First-principles data

Sn3Ir4FeLa2 [P-4m2], on the lattice of La2FeIr4Ge3 by PET-OMat-S (machine-learned potential) => elastic constant C44 41.91 GPa, Poisson's ratio (Hill average) 0.412, longitudinal speed of sound in a polycrystal 4.605 km/s, transverse speed of sound in a polycrystal 1.784 km/s, elastic Debye temperature 226.8 K
FeLa2LiO6 [R-3], -1% biaxial strain in the (11-20) plane by HSEsol (remark: not the ground state) => net magnetic moment 0.30 μB/atom
lithium hexafluorostannate [R3] by HSEsol => volume 11.7 Å³/atom
CuN3 [I41/amd] by optB88-vdW => theoretical smallest direct gap 0.950 eV; vs expt.: CuN3 (I41/a): band gap = 4.17 eV
NbCo2Ge2 [P4/mbm] by HSE06 (remark: doubtful: it includes the strain energy of another functional's geometry) => formation energy 0.07 eV/atom
VHf4S8Te2 [P3m1] by r2SCAN+rVV10 => lowest optical phonon at the zone centre (negative if imaginary) -46.82 cm⁻¹
Sr2In2O2S3 [C2/m] by HSE06 => theoretical band gap 2.92 eV
InAu5 [P2/m] by SevenNet-l3i5 (machine-learned potential) => formation energy -0.09 eV/atom
LaRh2O6 [P-31m], +1.2% biaxial strain in the (10-10) plane by PBEsol => density of states within about 0.2 eV of the Fermi level 0.550 states/eV per atom, spin polarisation near the Fermi level -5.81 %, largest spin moment on one atom 0.735 μB, energy relative to the unstrained cell 1.579 meV/atom, mean in-plane stress, positive in tension 1.888 GPa
CaIrO3-type Al2O3 [Cmcm], at 3 GPa by HSE06 => lattice constant a 2.639 Å, lattice constant b 8.803 Å, lattice constant c 6.906 Å, density 4.221 g/cm³, mean distance to the nearest neighbour 1.856 Å, shortest distance from Al to its first shell of neighbours 1.855 Å; vs expt.: Al2O3 (phase not stated) at ambient pressure: density = 3.95 g/cm³ (fibre)
C3H3BrN2O3 [P2_1/m], +1% biaxial strain in the (100) plane by HSE06+D3 => longest distance from O to its first shell of neighbours 1.440 Å, strain normal to the (100) plane -0.960 %
Zn2YSbO6 [R3] by PBEsol => volume 11.9 Å³/atom
Al7P6Sb [Cm], at 2 GPa by r2SCANh => theoretical smallest direct gap 1.239 eV
Cd4BeMgSe6 [P3m1], on the lattice of MgBeZn4Se6 by HSE06 => theoretical smallest direct gap 2.207 eV
GaAlZn2Ag2Te6 [P1] by PET-OMAD-S+D3(BJ) (machine-learned potential) => shear modulus (Hill average) 18.82 GPa, Young's modulus (Hill average) 50.54 GPa, Poisson's ratio (Hill average) 0.342, longitudinal speed of sound in a polycrystal 3.645 km/s, transverse speed of sound in a polycrystal 1.785 km/s, elastic Debye temperature 195.8 K
Tl3Pu [Pm-3m], +1.5% biaxial strain in the (111) plane by HSE06 => density of states within about 0.4 eV of the Fermi level 0.629 states/eV per atom, largest spin moment on one atom 5.517 μB, energy relative to the unstrained cell -96.79 meV/atom, mean in-plane stress, positive in tension 0.402 GPa
indium monosulfide [Pnnm], +1% uniaxial strain along [001] by r2SCAN => volume 24.9 Å³/atom; vs expt.: unstrained InS (Pnnm): volume = 23.29 Å³/atom (diffraction)
ZnCd2Mg3Se6 [P3m1], on the lattice of Mg3Cd2ZnS6 by M06-SX => theoretical band gap 2.67 eV
lutetium sulfide [Pnma] by r2SCAN+D3(BJ) => onset of strong absorption (10 per μm) 2.658 eV, reflectance at 589 nm 26.88 %, refractive index at 589 nm 3.140, refractive index at 193 nm 2.650, extinction coefficient at 193 nm 2.152
Cu3SbTe4 [I-42m], +1% biaxial strain in the (001) plane by PET-OMat-S (machine-learned potential) => energy relative to the unstrained cell 0.742 meV/atom, mean in-plane stress, positive in tension 0.394 GPa
nickel [Fm-3m] by PBEsol => elastic constant C12 183.1 GPa, elastic constant C44 148.9 GPa, largest spin moment on one atom 0.653 μB, Poisson's ratio (Hill average) 0.296, longitudinal speed of sound in a polycrystal 6.282 km/s, transverse speed of sound in a polycrystal 3.384 km/s; vs expt.: C12 = 152 GPa (single crystal, 298 K), C44 = 124.7 GPa (fcc), ordered moment = 0.62 μB (for Ni, neutron scattering), Poisson's ratio = 0.3 (fcc), longitudinal speed of sound = 5.79 km/s (polycrystal), transverse speed of sound = 3080 m/s (fcc)
AgNi4Ca2Sb3 [P-4m2] by r2SCAN => volume 19.1 Å³/atom
GaInTe2 [P3m1] by MACE-MPA-0+D3(BJ) (machine-learned potential) => bulk modulus 23 GPa
PbCdTe2 [P4/mmm] by HSE06 => theoretical band gap 0.00 eV